- HfNBr in P4/nmm: r2SCAN+D4 heat of formation -1.77 eV/atom
- Li2Sr4Mg6N7 in P3m1: DFT (r2SCAN) heat of formation -0.77 eV/atom
- TaOCl2 in P6/mmm: DFT (r2SCAN) volume per atom 30.1 Å³/atom
- Lu3Fe5O12 in Ia-3d: r2SCAN+U ρ 7.15 g/cm³, energy above the convex hull of competing phases 10 meV per atom [experiment: density 7.14 g/cm³ (garnet, X-ray density)]
- rosiaite (PbSb2O6): DFT-PBE calculated band-gap energy 1.98 eV [experiment: band gap 3.54 eV (powder, UV-vis diffuse reflectance)]
- La3S3Cl in R3c: DFT (r2SCAN) shear modulus μ 23 GPa, Young's modulus 60 GPa
- W3BP2 in P-62m: DFT-PBE magnetic moment per atom 0.00 Bohr magnetons per atom
- BaIrIn4 in Cmcm: DFT (r2SCAN) heat of formation -0.46 eV/atom
- Mn2F5 in P21: r2SCAN+U+rVV10 volume per atom 12.2 Å³/atom
- Li6Ge2O7 in C2/c: DFT (r2SCAN) heat of formation -2.04 eV/atom
- BePO2N in Cc: hybrid DFT (HSE06) magnetic moment per atom 0.00 Bohr magnetons per atom
- Rb4OBr2 in I4/mmm: DFT-PBE magnetic moment per atom 0.00 Bohr magnetons per atom